Relaxed structures from a DFT study of Ir on Hf's site in HfO2 (P42/nmc)

They can include metastable forms and reference structures, such as a clean host or a free molecule. Learned potentials proposed many of the starting structures, and made any amorphous part.

A periodic cell (Hf47IrO96, charge +7, atomic moments summing to 1.8 μB), relaxed in r2SCAN:
144
Lattice="0 -7.1528 10.4038 7.1528 -10.7293 0 7.1528 10.7293 0" pbc="T T T"
O 8.024 -6.276 0.173
O 4.463 -2.828 0.212
O 8.005 0.815 0.25
O 4.54 4.443 0.193
O 8.053 7.91 0.217
O 4.488 -6.348 0.297
O 8.024 -2.716 0.256
O 11.686 -2.714 0.274
O 0.922 0.847 0.33
O 4.466 0.837 0.33
O 11.686 0.837 0.258
O 8.03 4.375 0.3
Hf 4.54 -1.054 1.147
Hf 0.814 -1.046 1.145
O 2.688 2.744 1.08
Hf 7.793 -8.028 1.232
Hf 8.045 -4.515 1.208
Hf 11.621 -4.52 1.198
Hf 4.729 2.694 1.24
Hf 4.53 -4.578 1.348
Hf 8.004 -0.952 1.312
Hf 11.639 -0.938 1.306
Hf 8.09 2.586 1.272
Hf 11.569 2.602 1.291
Hf 7.979 6.15 1.349
O 2.679 -0.884 2.23
O 6.353 -4.686 2.337
O 9.841 -4.42 2.341
O 9.818 -1.015 2.257
O 6.162 -8.232 2.387
O 2.684 -4.553 2.389
O 6.131 -0.705 2.36
O 13.539 -0.663 2.354
O 6.363 2.544 2.398
O 9.819 2.647 2.383
O 6.146 6.095 2.358
O 8.166 -6.502 2.835
O 0.865 -2.769 2.795
O 4.493 -2.778 2.797
O 4.345 4.225 2.839
O 4.491 -6.326 2.911
O 7.938 -2.582 2.893
O 11.719 -2.531 2.902
O 8.108 0.788 2.862
O 11.514 0.786 2.868
O 8.016 4.457 2.917
O 8.477 -9.367 2.985
O 4.135 1.313 3.026
O 2.671 -0.851 3.678
Hf 2.677 -6.398 3.837
Hf 9.838 -2.562 3.778
Hf 6.105 -9.844 3.872
Hf 9.828 -5.989 3.922
Hf 2.679 -3.042 3.888
Hf 6.353 0.9 3.866
Hf 9.805 0.911 3.944
Hf 6.307 -6.249 3.956
Hf 6.194 -2.615 3.965
Hf 13.468 -2.641 3.952
Hf 6.202 4.482 3.953
Ir 2.69 1.083 4.208
O 6.609 -8.163 4.91
O 9.852 -7.868 4.868
O 6.135 -4.411 4.921
O 13.531 -4.409 4.932
O 5.888 2.58 4.918
O 6.487 -11.56 4.973
O 2.671 -4.737 5.016
O 9.795 -4.25 4.96
O 9.818 -0.871 4.97
O 5.977 -0.807 4.971
O 9.827 2.651 5.032
O 4.577 -9.82 5.426
O 1.141 -2.674 5.427
O 4.206 -2.678 5.433
O 7.914 0.916 5.423
O 8.5 -9.95 5.539
O 4.7 -6.379 5.516
O 8.05 -6.128 5.461
O 11.596 -6.105 5.453
O 7.84 -2.575 5.51
O 11.762 -2.598 5.501
O 7.794 4.346 5.521
O 3.991 0.783 5.573
Hf 7.999 -7.929 6.521
Hf 11.634 -7.906 6.511
Hf 0.865 -4.544 6.503
Hf 4.464 -4.547 6.51
Hf 11.601 -4.351 6.548
Hf 8.03 -4.344 6.525
Hf 11.564 -0.859 6.533
Hf 8.074 -0.844 6.544
Hf 7.914 -11.721 6.608
Hf 4.428 -8.076 6.599
Hf 4.572 -0.996 6.628
Hf 8.045 2.656 6.607
O 9.813 -11.751 7.383
O 6.244 -8.079 7.548
O 9.823 -8.144 7.474
O 9.813 -4.552 7.549
O 6.147 -11.66 7.596
O 2.663 -8.006 7.616
O 6.252 -4.518 7.557
O 13.384 -4.523 7.559
O 2.664 -4.424 7.575
O 6.34 -0.936 7.603
O 9.821 -0.897 7.577
O 6.231 2.649 7.552
O 7.957 -13.39 8.005
O 8.003 -9.959 8.045
O 4.423 -9.833 8.05
O 4.517 -2.658 8.024
O 8.033 -6.387 8.063
O 11.602 -6.365 8.057
O 0.892 -6.281 8.107
O 4.437 -6.277 8.104
O 8.077 -2.748 8.097
O 11.565 -2.746 8.1
O 4.481 0.746 8.069
O 8.061 0.893 8.052
Hf 2.648 -2.61 8.93
Hf 9.815 -9.823 9.034
Hf 6.206 -13.447 9.12
Hf 6.229 -9.922 9.085
Hf 2.662 -6.428 9.137
Hf 6.246 -6.327 9.1
Hf 9.814 -6.323 9.081
Hf 13.381 -6.317 9.101
Hf 6.277 -2.725 9.12
Hf 6.25 0.811 9.102
Hf 2.664 -10.002 9.159
Hf 9.815 -2.776 9.167
O 2.698 -4.473 10.015
O 9.851 -11.634 10.062
O 6.188 -8.135 10.145
O 9.861 -8.095 10.1
O 13.486 -8.121 10.139
O 6.27 -15.245 10.158
O 6.252 -11.675 10.164
O 2.684 -8.169 10.211
O 9.832 -4.57 10.184
O 6.263 -4.535 10.163
O 6.277 -0.951 10.167
O 9.828 -1.014 10.191

A periodic cell (Hf47IrO96, charge +6, atomic moments summing to 2.8 μB), relaxed in r2SCAN:
144
Lattice="0 -7.1528 10.4038 7.1528 -10.7293 0 7.1528 10.7293 0" pbc="T T T"
O 8.028 -6.292 0.185
O 4.467 -2.826 0.223
O 4.533 4.443 0.207
O 8.048 7.919 0.229
O 4.479 -6.348 0.307
O 8.025 -2.721 0.28
O 11.678 -2.713 0.286
O 0.899 0.841 0.31
O 4.481 0.83 0.313
O 7.997 0.816 0.267
O 11.676 0.833 0.27
O 8.03 4.378 0.31
Hf 4.542 -1.047 1.148
O 2.682 2.706 1.08
Hf 8.046 -4.532 1.214
Hf 11.618 -4.52 1.215
Hf 0.811 -1.034 1.154
Hf 7.792 -8.047 1.251
Hf 8.008 -0.948 1.329
Hf 11.639 -0.935 1.324
Hf 8.086 2.588 1.282
Hf 11.565 2.597 1.297
Hf 4.722 2.68 1.25
Hf 4.526 -4.581 1.359
Hf 7.98 6.156 1.35
O 2.681 -0.903 2.222
O 6.353 -4.673 2.342
O 9.833 -4.428 2.346
O 9.823 -0.977 2.289
O 6.149 -8.176 2.402
O 2.674 -4.535 2.381
O 6.128 -0.715 2.366
O 13.523 -0.7 2.352
O 6.36 2.557 2.407
O 9.819 2.637 2.384
O 6.151 6.11 2.361
O 8.163 -6.498 2.842
O 0.86 -2.769 2.809
O 4.499 -2.784 2.809
O 4.352 4.236 2.849
O 4.472 -6.29 2.924
O 7.948 -2.57 2.907
O 11.695 -2.551 2.909
O 8.086 0.793 2.885
O 11.563 0.8 2.886
O 8.016 4.456 2.918
O 8.348 -9.429 3
O 4.16 1.307 3.011
O 2.683 -0.851 3.672
Hf 9.826 -2.571 3.817
Hf 6.187 -9.837 3.885
Hf 2.662 -6.395 3.865
Hf 9.829 -6.004 3.926
Hf 2.676 -3.029 3.883
Hf 13.449 -2.654 3.948
Hf 6.315 0.901 3.885
Hf 9.823 0.897 3.922
Hf 6.292 -6.254 3.958
Hf 6.2 -2.623 3.967
Hf 6.206 4.473 3.958
Ir 2.674 1.081 4.188
O 6.538 -8.128 4.941
O 9.822 -7.883 4.857
O 6.135 -4.408 4.932
O 13.521 -4.419 4.943
O 5.947 2.607 4.94
O 6.455 -11.589 4.969
O 2.68 -4.712 5.013
O 9.813 -4.277 4.965
O 9.826 -0.865 4.974
O 6.038 -0.837 4.984
O 9.838 2.634 5.014
O 4.593 -9.829 5.442
O 1.145 -2.666 5.438
O 4.208 -2.658 5.439
O 7.915 0.91 5.442
O 8.441 -9.947 5.541
O 4.662 -6.357 5.518
O 8.044 -6.136 5.471
O 11.592 -6.132 5.47
O 7.9 -2.598 5.51
O 11.739 -2.615 5.509
O 7.859 4.364 5.511
O 4.038 0.786 5.557
Hf 8 -7.947 6.517
Hf 11.637 -7.945 6.517
Hf 0.875 -4.528 6.505
Hf 4.467 -4.53 6.51
Hf 8.033 -4.362 6.542
Hf 8.069 -0.851 6.538
Hf 11.573 -0.86 6.525
Hf 7.92 -11.702 6.602
Hf 4.452 -8.079 6.576
Hf 11.606 -4.371 6.552
Hf 4.567 -0.971 6.62
Hf 8.044 2.653 6.588
O 9.816 -11.757 7.396
O 9.82 -8.122 7.489
O 6.155 -11.657 7.594
O 6.25 -8.086 7.56
O 2.673 -8.001 7.59
O 9.817 -4.551 7.555
O 6.25 -4.507 7.563
O 13.394 -4.525 7.562
O 2.669 -4.424 7.576
O 6.336 -0.926 7.603
O 9.824 -0.899 7.572
O 6.237 2.649 7.554
O 7.961 -13.394 8.014
O 4.517 -2.655 8.034
O 8.011 -9.959 8.068
O 4.427 -9.836 8.059
O 8.028 -6.374 8.072
O 11.608 -6.367 8.07
O 0.896 -6.283 8.1
O 4.445 -6.274 8.101
O 11.573 -2.756 8.111
O 8.072 -2.747 8.107
O 4.478 0.772 8.075
O 8.067 0.897 8.062
Hf 2.651 -2.607 8.937
Hf 6.213 -13.457 9.123
Hf 6.23 -9.928 9.093
Hf 9.816 -9.821 9.052
Hf 2.669 -6.431 9.118
Hf 6.243 -6.333 9.108
Hf 9.816 -6.332 9.08
Hf 13.394 -6.321 9.102
Hf 6.272 -2.726 9.126
Hf 6.255 0.812 9.105
Hf 2.67 -10.002 9.151
Hf 9.816 -2.779 9.169
O 2.701 -4.483 10.011
O 9.847 -11.633 10.071
O 9.847 -8.095 10.118
O 13.477 -8.123 10.141
O 6.262 -15.251 10.169
O 6.257 -11.685 10.163
O 2.686 -8.167 10.198
O 6.196 -8.141 10.152
O 9.826 -4.573 10.182
O 6.259 -4.532 10.167
O 9.821 -1.01 10.185
O 6.275 -0.949 10.169

A periodic cell (Hf19IrO40, charge -1), relaxed in r2SCAN with forces of up to 0.14 eV/Å left:
60
Lattice="3.5764 7.1528 -5.2019 3.5764 7.1528 5.2019 7.1528 -3.5764 -5.2019" pbc="T T T"
O 9.796 2.706 -8.047
O 7.997 4.453 -7.458
Hf 9.916 4.449 -6.552
Hf 6.265 4.484 -6.389
O 6.177 2.632 -5.503
O 9.825 2.707 -5.471
O 6.251 6.331 -5.5
O 13.383 9.763 -5.467
O 9.847 6.172 -5.441
O 8.071 0.901 -4.882
O 7.929 4.449 -4.855
O 4.53 4.513 -4.944
O 8.102 8.021 -4.862
O 11.495 8.014 -4.849
Hf 4.395 2.738 -3.963
Hf 8.052 -0.884 -3.89
Hf 7.937 6.245 -3.861
Hf 4.42 6.266 -3.875
Hf 8.004 9.801 -3.891
Hf 11.582 9.79 -3.871
Hf 8.009 2.674 -3.845
Hf 11.51 6.246 -3.839
O 2.625 2.486 -2.976
O 6.181 5.872 -2.997
O 6.241 10.137 -3.018
O 9.841 2.585 -2.918
O 6.174 2.698 -2.927
O 9.781 9.672 -2.883
O 6.29 -1.032 -2.843
O 9.72 6.306 -2.841
O 4.284 4.333 -2.352
O 8.147 11.652 -2.356
O 4.515 0.79 -2.271
O 7.957 0.939 -2.271
O 7.818 7.992 -2.25
O 11.588 7.955 -2.277
O 8.051 4.327 -2.24
O 4.612 7.966 -2.234
Hf 2.655 0.884 -1.431
Hf 6.134 4.386 -1.437
Hf 9.666 8.026 -1.35
Hf 6.284 11.638 -1.43
Hf 6.242 0.857 -1.188
Hf 2.587 4.468 -1.204
Hf 9.776 4.451 -1.17
Ir 6.231 7.996 -0.858
O 6.315 9.981 -0.364
O 2.605 2.598 -0.338
O 6.251 2.691 -0.272
O 6.239 6.012 -0.3
O 9.769 6.299 -0.241
O 4.349 4.398 0.244
O 4.518 8.014 0.35
O 7.953 8.012 0.332
O 0.75 0.888 0.361
O 8.18 4.417 0.396
Hf 4.47 6.156 1.276
Hf 8.064 6.204 1.348
O 6.24 6.334 2.286
O 4.359 8.053 2.943

A periodic cell (Hf47IrO96, charge -1), relaxed in r2SCAN:
144
Lattice="0 -7.1528 10.4038 7.1528 -10.7293 0 7.1528 10.7293 0" pbc="T T T"
O 8.022 -6.259 0.248
O 8.037 8.053 0.249
O 4.459 -6.267 0.281
O 4.482 -2.678 0.257
O 8.018 -2.681 0.292
O 11.646 -2.688 0.29
O 0.895 0.896 0.271
O 4.463 0.902 0.269
O 8.048 0.885 0.277
O 11.621 0.886 0.278
O 4.481 4.47 0.252
O 8.053 4.463 0.28
Hf 8.089 -8.05 1.277
Hf 4.484 -4.456 1.27
Hf 8.027 -4.484 1.277
Hf 11.634 -4.486 1.28
Hf 0.939 -0.883 1.283
Hf 4.424 -0.876 1.278
Hf 8.018 -0.89 1.306
Hf 11.642 -0.893 1.299
Hf 4.421 2.682 1.282
Hf 8.021 2.673 1.299
Hf 11.644 2.672 1.297
Hf 8.026 6.274 1.262
O 9.83 -7.717 2.177
O 2.683 -1.253 2.171
O 6.31 -8.115 2.289
O 2.675 -4.558 2.263
O 6.256 -4.49 2.277
O 9.832 -4.413 2.276
O 6.203 -0.859 2.292
O 9.833 -0.869 2.285
O 13.46 -0.848 2.29
O 6.203 2.609 2.287
O 9.834 2.629 2.278
O 6.258 6.236 2.277
O 8.225 -9.857 2.907
O 4.489 -6.341 2.875
O 8.009 -6.184 2.869
O 0.85 -2.785 2.865
O 4.506 -2.804 2.878
O 8.028 -2.638 2.882
O 11.642 -2.637 2.882
O 4.298 0.87 2.9
O 8.009 0.877 2.888
O 11.659 0.88 2.888
O 8.025 4.384 2.875
O 4.502 4.545 2.877
Hf 6.376 -9.846 3.81
Hf 2.677 -6.284 3.844
Hf 9.824 -6.222 3.805
Hf 2.675 -2.746 3.786
Hf 6.141 0.885 3.816
Hf 6.265 -6.281 3.909
Hf 6.246 -2.689 3.921
Hf 9.831 -2.673 3.857
Hf 13.42 -2.68 3.916
Hf 9.834 0.887 3.868
Hf 6.246 4.462 3.911
Ir 2.696 0.875 4.297
O 6.332 -11.59 4.891
O 6.332 -8.099 4.891
O 9.894 -7.886 4.875
O 2.704 -4.516 4.881
O 6.294 -4.491 4.884
O 13.424 -4.475 4.884
O 9.847 -4.439 4.893
O 2.704 -1.1 4.888
O 6.228 -0.864 4.889
O 9.837 -0.911 4.886
O 6.21 2.638 4.889
O 9.853 2.686 4.878
O 4.441 -9.846 5.477
O 8.169 -9.846 5.531
O 4.535 -6.291 5.468
O 8.021 -6.243 5.484
O 11.716 -6.217 5.499
O 0.83 -2.733 5.479
O 4.583 -2.735 5.494
O 8.021 -2.669 5.476
O 11.676 -2.659 5.478
O 4.392 0.877 5.514
O 8.096 0.892 5.477
O 8.017 4.442 5.466
Hf 8.049 -11.692 6.478
Hf 4.468 -8.079 6.473
Hf 8.046 -8.012 6.495
Hf 11.61 -7.999 6.47
Hf 0.88 -4.508 6.478
Hf 4.481 -4.515 6.478
Hf 8.049 -4.454 6.474
Hf 11.621 -4.44 6.487
Hf 4.466 -0.961 6.484
Hf 8.048 -0.878 6.475
Hf 11.619 -0.876 6.49
Hf 8.037 2.655 6.477
O 6.26 -11.639 7.488
O 9.832 -11.649 7.496
O 6.255 -8.056 7.488
O 9.837 -8.055 7.495
O 2.68 -8.032 7.475
O 2.682 -4.493 7.468
O 6.268 -4.475 7.495
O 9.834 -4.485 7.492
O 13.406 -4.464 7.497
O 6.263 -0.912 7.487
O 9.833 -0.884 7.489
O 6.252 2.669 7.486
O 8.05 -13.414 8.065
O 4.47 -9.834 8.07
O 8.046 -9.834 8.102
O 0.878 -6.253 8.07
O 8.049 -6.289 8.08
O 11.617 -6.281 8.082
O 4.479 -6.25 8.07
O 4.466 -2.681 8.072
O 8.056 -2.696 8.079
O 11.611 -2.693 8.082
O 4.467 0.872 8.094
O 8.043 0.899 8.067
Hf 2.679 -6.252 9.046
Hf 6.257 -13.42 9.082
Hf 2.677 -9.838 9.08
Hf 6.263 -9.826 9.096
Hf 9.836 -9.834 9.081
Hf 6.264 -6.256 9.09
Hf 9.834 -6.273 9.1
Hf 13.399 -6.263 9.092
Hf 2.682 -2.667 9.081
Hf 6.266 -2.689 9.079
Hf 9.832 -2.695 9.104
Hf 6.247 0.901 9.087
O 6.231 -15.205 10.09
O 6.241 -11.628 10.087
O 9.83 -11.624 10.095
O 9.842 -8.062 10.101
O 2.682 -8.03 10.058
O 6.263 -8.038 10.093
O 13.396 -8.045 10.091
O 2.676 -4.477 10.056
O 6.285 -4.472 10.09
O 9.833 -4.483 10.094
O 6.275 -0.899 10.087
O 9.832 -0.886 10.082

A periodic cell (Hf19IrO40, charge -1), relaxed in r2SCAN with forces of up to 0.14 eV/Å left:
60
Lattice="3.5764 7.1528 -5.2019 3.5764 7.1528 5.2019 7.1528 -3.5764 -5.2019" pbc="T T T"
O 9.733 2.564 -8.177
O 8.103 4.684 -7.504
Hf 6.256 4.452 -6.644
Hf 9.837 4.551 -6.384
O 6.404 2.76 -5.569
O 9.81 2.619 -5.537
O 6.303 6.175 -5.516
O 9.742 6.42 -5.452
O 13.432 9.852 -5.535
O 8.02 0.894 -4.978
O 11.739 7.967 -4.994
O 4.394 4.437 -4.948
O 8.175 4.472 -4.928
O 4.711 8.015 -4.766
O 7.858 8.089 -4.786
Hf 11.62 9.797 -4.07
Hf 8.049 -0.855 -3.987
Hf 4.439 2.637 -3.965
Hf 8.021 6.228 -4.008
Hf 8.043 2.691 -3.939
Hf 8.085 9.886 -3.881
Hf 4.425 6.235 -3.847
Hf 11.518 6.271 -3.791
O 9.935 10.177 -3.062
O 6.236 2.567 -2.978
O 2.671 2.797 -2.965
O 9.858 2.876 -2.96
O 6.303 6.296 -2.904
O 6.217 9.79 -2.903
O 6.37 -0.859 -2.843
O 9.68 6.298 -2.805
O 8.16 0.97 -2.393
O 7.944 4.407 -2.366
O 11.512 8.048 -2.387
O 7.973 11.649 -2.372
O 4.503 4.524 -2.343
O 4.431 0.864 -2.238
O 4.349 7.686 -2.153
O 8.268 8.551 -2.169
Ir 6.32 8.05 -1.729
Hf 6.33 0.942 -1.462
Hf 9.733 4.42 -1.404
Hf 2.62 4.503 -1.445
Hf 2.673 0.892 -1.175
Hf 6.23 4.619 -1.235
Hf 6.297 11.455 -1.225
Hf 9.841 7.965 -1.145
O 6.297 2.643 -0.367
O 6.41 9.624 -0.367
O 2.721 2.791 -0.324
O 6.342 6.455 -0.335
O 9.985 6.109 -0.249
O 8.015 4.508 0.232
O 4.646 4.537 0.259
O 4.14 8.135 0.438
O 8.46 7.988 0.462
Hf 4.445 6.313 1.224
Hf 8.034 6.248 1.369
O 6.192 6.315 2.281
O 4.473 8.242 3.013

A periodic cell (Hf47IrO96, charge -1), relaxed in r2SCAN:
144
Lattice="0 -7.1528 10.4038 7.1528 -10.7293 0 7.1528 10.7293 0" pbc="T T T"
O 4.531 -6.301 0.3
O 8.057 -6.236 0.286
O 4.539 -2.735 0.28
O 11.59 -2.676 0.314
O 8.051 -2.643 0.323
O 8.023 0.897 0.294
O 11.65 0.903 0.295
O 4.45 4.495 0.292
O 8.085 4.494 0.299
O 8.107 8.045 0.311
O 0.95 0.866 0.364
O 4.497 0.906 0.375
Hf 8.02 -8.005 1.241
Hf 4.502 -0.965 1.232
Hf 4.475 -4.522 1.3
Hf 11.574 -4.458 1.333
Hf 8.038 -4.437 1.294
Hf 8.011 -0.866 1.347
Hf 11.548 -0.884 1.313
Hf 4.544 2.694 1.35
Hf 8.105 2.688 1.285
Hf 11.642 2.661 1.348
Hf 8.075 6.255 1.343
Hf 0.816 -0.9 1.379
O 6.351 2.994 2.223
O 6.288 -8.087 2.328
O 9.792 -8.108 2.298
O 2.73 -4.455 2.299
O 6.263 -4.46 2.323
O 9.783 -4.398 2.304
O 13.315 -1.059 2.286
O 9.793 -0.862 2.323
O 2.736 -0.806 2.279
O 6.223 -0.8 2.347
O 9.855 2.759 2.313
O 6.242 6.295 2.307
O 8.06 -6.297 2.885
O 4.505 -6.244 2.905
O 11.564 -2.739 2.927
O 0.926 -2.641 2.908
O 4.472 -2.617 2.875
O 8.01 -2.648 2.915
O 11.599 0.888 2.893
O 8.057 0.986 2.886
O 4.408 4.495 2.893
O 7.898 -10.165 3.046
O 8.094 4.647 2.953
O 4.673 1.332 3.069
Ir 2.715 0.902 3.503
Hf 6.257 4.485 3.837
Hf 6.28 -6.26 3.899
Hf 6.232 -2.705 3.899
Hf 13.379 -2.698 3.853
Hf 2.7 -2.528 3.946
Hf 9.828 0.879 3.943
Hf 6.202 -9.849 4.019
Hf 9.818 -6.438 3.96
Hf 2.708 -6.182 3.96
Hf 9.798 -2.783 3.959
Hf 6.334 0.877 4.035
O 6.077 -11.711 4.92
O 9.832 -8.248 4.918
O 6.117 -8 4.918
O 9.833 -4.605 4.908
O 6.288 -4.48 4.922
O 13.434 -4.468 4.925
O 2.757 -4.351 4.9
O 6.438 -0.969 4.929
O 9.842 -0.925 4.908
O 2.77 -0.704 4.894
O 9.858 2.696 4.904
O 6.52 2.77 4.871
O 4.416 -9.848 5.525
O 8.054 -6.343 5.489
O 11.632 -6.348 5.48
O 4.399 -6.207 5.537
O 8.159 -2.758 5.538
O 11.509 -2.766 5.526
O 0.953 -2.605 5.487
O 4.508 -2.618 5.486
O 8.117 0.885 5.533
O 7.656 -9.848 5.643
O 8.227 4.555 5.561
O 4.907 0.9 5.662
Hf 8.028 -11.589 6.544
Hf 8.016 -8.106 6.541
Hf 11.604 -8.099 6.54
Hf 4.439 -8.033 6.495
Hf 8.034 -4.54 6.516
Hf 11.604 -4.546 6.494
Hf 0.89 -4.399 6.507
Hf 4.435 -4.423 6.513
Hf 11.595 -0.952 6.487
Hf 4.458 -0.853 6.526
Hf 8.036 -0.939 6.501
Hf 8.05 2.731 6.48
O 6.231 -11.636 7.533
O 9.827 -11.587 7.518
O 2.67 -8.04 7.526
O 6.224 -8.002 7.537
O 9.816 -8.04 7.529
O 6.242 -4.482 7.502
O 9.827 -4.496 7.521
O 13.4 -4.464 7.506
O 2.668 -4.39 7.519
O 6.259 -0.909 7.545
O 9.815 -0.906 7.529
O 6.264 2.75 7.512
O 8.033 -13.391 8.098
O 4.455 -9.831 8.094
O 8.04 -9.817 8.146
O 0.901 -6.237 8.143
O 4.435 -6.212 8.137
O 8.03 -6.243 8.106
O 11.611 -6.244 8.101
O 4.463 -2.659 8.096
O 8.028 -2.7 8.11
O 11.606 -2.682 8.11
O 4.459 0.926 8.148
O 8.028 0.902 8.109
Hf 6.239 -13.415 9.097
Hf 2.657 -9.85 9.092
Hf 6.215 -9.849 9.102
Hf 13.407 -6.283 9.098
Hf 6.227 -6.248 9.11
Hf 9.819 -6.245 9.1
Hf 2.679 -2.694 9.112
Hf 6.237 -2.654 9.118
Hf 9.807 -2.679 9.098
Hf 6.271 0.888 9.124
Hf 9.825 -9.82 9.154
Hf 2.667 -6.281 9.153
O 6.337 -15.217 10.107
O 6.294 -11.632 10.112
O 9.809 -11.615 10.118
O 2.8 -8.077 10.101
O 6.226 -8.051 10.126
O 13.454 -8.051 10.125
O 9.847 -8.019 10.131
O 2.655 -4.465 10.113
O 6.238 -4.456 10.099
O 9.822 -4.474 10.12
O 6.27 -0.878 10.136
O 9.896 -0.91 10.115

A periodic cell (Hf19IrO40, charge -3), relaxed in r2SCAN with forces of up to 0.44 eV/Å left:
60
Lattice="3.5764 7.1528 -5.2019 3.5764 7.1528 5.2019 7.1528 -3.5764 -5.2019" pbc="T T T"
O 9.808 2.527 -8.135
O 8.129 4.551 -7.515
Hf 9.94 4.488 -6.614
Hf 6.364 4.454 -6.419
O 6.524 2.595 -5.615
O 9.578 2.765 -5.611
O 9.665 6.256 -5.603
O 6.289 6.328 -5.455
O 13.451 9.703 -5.511
O 8.064 8.134 -5.074
O 4.667 4.396 -4.938
O 8.237 0.844 -4.802
O 7.864 4.518 -4.803
O 11.287 8.043 -4.825
Hf 8.086 -1.034 -3.99
Hf 8.012 6.392 -3.986
Hf 8.048 2.681 -3.915
Hf 4.496 6.235 -3.905
Hf 11.615 6.243 -3.856
Hf 11.625 9.83 -3.934
Hf 8.025 9.852 -3.908
Hf 4.335 2.685 -3.839
O 6.176 2.679 -2.961
O 9.921 2.686 -2.959
O 6.336 -0.704 -2.947
O 6.278 6.027 -2.935
O 9.764 6.069 -2.947
O 9.865 9.994 -2.935
O 6.243 10.066 -2.937
O 2.614 2.759 -2.734
O 4.364 8.001 -2.608
O 8.158 8.091 -2.606
O 4.435 0.918 -2.405
O 4.393 4.416 -2.332
O 11.546 7.972 -2.313
O 8.128 11.678 -2.33
O 8.053 1.156 -2.193
O 8.046 4.214 -2.195
Hf 6.203 4.49 -1.451
Hf 9.735 8.023 -1.411
Hf 6.318 11.598 -1.448
Hf 2.685 0.89 -1.345
Hf 6.256 0.953 -1.314
Hf 9.843 4.406 -1.314
Hf 2.58 4.484 -1.217
O 10.014 6.256 -0.402
O 2.656 2.608 -0.254
O 6.222 2.809 -0.312
O 6.383 6.023 -0.087
Ir 6.262 8.047 -0.067
O 6.141 10.067 -0.087
O 0.879 0.798 0.128
O 4.221 8.021 0.189
O 8.302 8.067 0.19
O 4.279 4.539 0.264
O 8.386 4.469 0.376
Hf 8.059 6.267 1.348
Hf 4.609 6.251 1.362
O 6.328 6.182 2.469
O 4.511 8.022 2.796

A periodic cell (Hf19IrO40, atomic moments summing to 1 μB), relaxed in r2SCAN with forces of up to 0.28 eV/Å left:
60
Lattice="3.5764 7.1528 -5.2019 3.5764 7.1528 5.2019 7.1528 -3.5764 -5.2019" pbc="T T T"
O 9.845 2.774 -8.052
O 8.127 4.613 -7.466
Hf 10.042 4.478 -6.548
Hf 6.399 4.423 -6.415
O 6.438 6.317 -5.631
O 6.203 2.608 -5.492
O 10.016 2.731 -5.494
O 13.38 9.792 -5.468
O 9.858 6.169 -5.387
O 4.576 4.552 -5.038
O 8.215 0.949 -4.862
O 8.018 4.388 -4.879
O 8.225 8.071 -4.888
O 11.579 7.974 -4.818
Hf 8.206 -0.912 -3.984
Hf 4.486 2.741 -4.028
Hf 8.009 6.244 -3.989
Hf 11.679 9.836 -3.987
Hf 4.462 6.242 -3.896
Hf 8.162 9.828 -3.902
Hf 4.702 -0.886 -3.763
Hf 8.107 2.671 -3.76
Hf 11.515 6.24 -3.759
O 6.266 5.862 -3.096
O 6.367 10.212 -3.082
O 9.983 2.609 -2.925
O 6.232 2.744 -2.928
O 6.506 -0.948 -2.782
O 9.706 6.293 -2.783
O 9.935 9.722 -2.849
O 4.321 4.364 -2.442
O 8.318 11.715 -2.444
O 4.656 0.808 -2.307
O 4.752 8.021 -2.315
O 7.877 8.052 -2.314
O 8.098 1.068 -2.214
O 8.118 4.291 -2.229
O 11.657 7.872 -2.244
Hf 2.743 0.883 -1.536
Hf 6.177 4.389 -1.493
Hf 6.464 11.69 -1.489
Hf 9.738 8.017 -1.351
Hf 6.377 0.852 -1.176
Hf 2.662 4.489 -1.209
Hf 9.837 4.497 -1.183
Ir 6.316 8.04 -0.991
O 6.044 6.154 -0.516
O 6.58 9.927 -0.504
O 2.646 2.595 -0.414
O 6.404 2.713 -0.268
O 9.936 6.33 -0.182
O 4.485 4.371 0.166
O 8.003 7.963 0.241
O 4.629 8.114 0.243
O 0.846 0.843 0.308
O 8.195 4.536 0.366
Hf 4.574 6.182 1.169
O 6.349 6.492 2.093
O 6.289 9.591 2.104
O 4.408 8.12 2.898
